| Formula | Symmetry | Case | Method | Remark | Result | experiment |
|---|---|---|---|---|---|---|
| Ag2CO3 | P21/m | (001) surface, 9.8 Å film | PBE | doubtful: it includes the strain energy of another functional's geometry | γ_surf 0.3 J m-2 | - |
| A-type lutetia | - | - | PET-OMat-S+D3(BJ) (machine-learned potential) | - | volume 12 Å3/atom | Lu2O3 (I213): volume = 13.94 Å³/atom (diffraction) |
| ordered Hg0.5Zn0.5S | P63mc | indium dopant on a mercury site, 1 in 8 | r2SCAN | - | calculated largest Eg near the Fermi energy 0.635 eV; calculated occupied-unoccupied gap 0.000 eV | - |
| ordered Ge0.375Si0.625 | P3m1 | neutral germanium vacancy (site 1 of 3), 32-atom cell, Ge-rich | vdW-DF | doubtful: it includes the strain energy of another functional's geometry | formation energy 2.5 eV | - |
| NbSiC2 | P63mc | - | r2SCAN | - | lattice parameter a 3.200 Å; c 11.09 Å | - |
| MnP-type platinum silicide | - | - | r2SCAN | - | density of states N(E) averaged over approximately EF ± 0.2 eV 0.228 states/eV per atom | - |
| Ti3Co | Pm-3m | - | PBE | - | heat of formation 0.0 eV per atom | - |
| epsilon-cobalt monosilicide | - | neutral silicon vacancy, 32-atom cell | r²SCAN+rVV10 | doubtful: the moment doesn't fit the electron count, so bands are partly filled on this k-mesh | M_tot per cell 5.051 μB; maximum site-projected spin moment 0.852 μB | - |
| cubic potassium antimonide (110) surface | Fm-3m | 5.9 Å film | PBE | - | CBM depth below vacuum 2.0 eV | K3Sb (cubic, Fm-3m): electron affinity = 0.9 eV (p-type) |
| Cu4Zn | I4/m | - | PET-MAD-S 1.6 (machine-learned potential) | - | volume 12 Å3/atom | - |
| ordered ZrSSe0.5Te0.5 | Pm | two-dimensional crystal, 3 layers | LDA | doubtful | density of states N(E) averaged over approximately EF ± 0.2 eV 0.144 states/eV per atom | - |
| ordered LiCl0.5I0.5 (11-20) surface | R-3m | 10.0 Å film | r2SCAN | - | CBM depth below vacuum 1.8 eV | - |
| CoNiB (010) surface | Ima2 | 9.8 Å film | PBEsol | - | density of states N(E) averaged over approximately EF ± 0.2 eV 0.954 states/eV per atom; spin polarization ratio near the Fermi energy -16.46 %; maximum site-projected spin moment 1.229 μB | - |
| ordered MgS0.5Te0.5 | P3m1 | - | PBEsol | - | static εr 8 | - |
| Sr2Cu6P5 | I4/mmm | (101) surface, 4.1 Å film | r²SCAN+D4+SOC | - | density of states N(E) averaged over approximately EF ± 0.2 eV 0.243 states/eV per atom | - |
| ordered CdS0.6Se0.4 | Cm | neutral cadmium vacancy (site 1 of 5), 30-atom cell | WC | doubtful | M_tot per cell 0.431 μB; maximum site-projected spin moment 0.055 μB | - |